Zr3Ti6CN2 in C2/m, +1.6% biaxial strain in the (001) plane by r²SCAN -> maximum distance from C to its first-shell neighbors 2.350 Å, perpendicular strain ε_⊥ along the (001) normal -0.943 %
hexagonal molybdenum rhodium carbide (Mo2RhC) in P6_3/mmc by MACE-MPA-0 (machine-learned potential) (remark: without LO-TO splitting) -> top zone-centre optical mode 384 1/cm
tetragonal magnesium zinc mercury sulfide (Mg2ZnHgS4) in P-42m by PBEsol -> lowest zone-center optical phonon frequency (negative if imaginary) 43.39 1/cm, average high-frequency dielectric constant 5.724, orientationally averaged refractive index in the long-wavelength limit 2.392
ZrGe2 in Fddd by PBEsol -> volume 17.6 Å3/atom [lab value: ZrGe2 (Cmcm): volume = 17.78 Å³/atom (diffraction)]
monoclinic ScSb2Se2S2Br in C2/m by r²SCAN -> m_h* (harmonic average over directions) 0.477 m0, largest normal-mode wavenumber at the simulation cell's Brillouin-zone center 293.4 1/cm, ΔH_mix relative to ScSb2S4Br (C2/m) and ScSb2Se4Br (C2/m) -15.55 meV per atom
tetragonal potassium strontium antimonide (KSrSb) in P4/nmm, in the KCaSb lattice by HSE06 -> calculated band-gap energy 1.92 eV
monoclinic lanthanum titanium oxide (La2Ti2O7) in C2/m by PBEsol -> Debye temperature Θ_D from the average sound velocity 314.4 K
tetragonal zirconium titanium arsenide (ZrTiAs) in I4/mmm, pressurized to 5 GPa by HSE06 -> DOS near E_F (about ±0.2 eV) 0.362 states/eV per atom
monoclinic intermetallic Pt6CdAg3 in Pm, (010) biaxial strain, ε_∥ = +2.25%, ε_⊥ = 0 by HSE06 -> calculated band-gap energy 0.00 eV
monoclinic ZrSHBr in Cm by HSE06+D3 -> volume 18.1 Å3/atom
hexagonal intermetallic CoPd5 in P-62m, (10-10) plane strained biaxially by +2.25% by MEAM (force field) (remark: without LO-TO splitting) -> top zone-centre optical mode 239 1/cm
tetragonal intermetallic Ti3W2Al in P4/mmm by PBEsol (remark: without LO-TO splitting) -> top zone-centre optical mode 318 1/cm
Ni3Bi in Fmmm by vdW-DF3-opt2 -> DOS near E_F (about ±0.4 eV) 1.036 states/eV per atom
tetragonal Pb5S3Te2 in I-4m2 by r²SCAN -> calculated min. direct gap 0.769 eV
hexagonal intermetallic ScTa3Zr2 in P-62m by PBEsol (remark: without LO-TO splitting) -> top zone-centre optical mode 239 1/cm
In2AlGaTeSe3 in Cm by MS0 (remark: doubtful: it includes the strain energy of another functional's geometry) -> enthalpy of formation -0.50 eV atom⁻¹
cubic copper tantalum sulfide (Cu3TaS4) in P-43m by TM -> enthalpy of formation -0.45 eV atom⁻¹
h-BN, (0001) plane strained biaxially by -1.2% by LDA -> calculated band-gap energy 4.05 eV [lab value: unstrained BN (hexagonal, P63/mmc): band gap = 5.95 eV]
tetragonal intermetallic ZnPdCu2 in P4/mmm by LDA -> DOS near E_F (about ±0.4 eV) 0.221 states/eV per atom
TaVMoCu in F-43m by vdW-DF2 -> enthalpy of formation 0.13 eV atom⁻¹
orthorhombic KHO in Cmc2_1 by PET-MAD-S 1.6 (machine-learned potential) -> volume 13.6 Å3/atom [lab value: KHO (P21/c): volume = 14.04 Å³/atom (diffraction)]
trigonal intermetallic AlIr2Sn2 in P-3m1 by r2SCAN+SOC -> volume 18.1 Å3/atom
monoclinic Cu2MgSiSeTe3 in Cm, (001) plane strained biaxially by +1.5% by PBEsol (remark: without LO-TO splitting) -> top zone-centre optical mode 361 1/cm
monoclinic BiCsSeS in Cm by PET-OMAD-S (machine-learned potential) -> shear modulus (VRH average) 17.47 GPa, E_Hill 44.85 GPa, largest normal-mode wavenumber at the simulation cell's Brillouin-zone center 213.3 1/cm, ΔH_mix relative to CsBiSe2 (R3m) and CsBiS2 (R3m) 5.420 meV per atom, Poisson's ratio (Hill) 0.284, longitudinal acoustic velocity (polycrystalline average) 3.108 km/s